At the DFT (r2SCAN) level, BaCrIr5P2 (P4/mmm) shows a formation energy of -0.64 eV/atom.
According to rev-vdW-DF2, ScAlTe3 (R3m) has a volume of 30.7 Å³/atom.
According to DFT (r2SCAN), diiron trioxide (C2) has a largest atomic moment of 3.77 μB, a magnetisation of 0.54 T and a lead of parallel spins over the best other order of -363 meV per magnetic atom. In the lab, Fe2O3 (R-3c) shows an ordered moment of 4.6 μB (for Fe). In the lab, Fe2O3 (γ (maghemite)) shows a saturation magnetisation of 0.503 T (0 K).
At the DFT (r2SCAN) level, Ag(AsF6)F (Imma) shows an energy to give off F2 of 2.16 eV per molecule and a mass that the first step gives off as F2 of 6.0 %.
According to DFT (r2SCAN), Ni3ZnB2 (C2/m) has a net magnetic moment of 0.00 μB/atom.
According to hybrid DFT (HSE06), CsSr2Br5 (I4/mcm) has a calculated least direct gap of 5.79 eV.
At the DFT (r2SCAN) level, Pr8Ru4I3 (R-3m) shows a formation energy of -0.58 eV/atom.
According to r2SCAN+rVV10, Hg2CdZnPo4 (I-42m) has a shear modulus of 12 GPa and a Young's modulus of 33 GPa.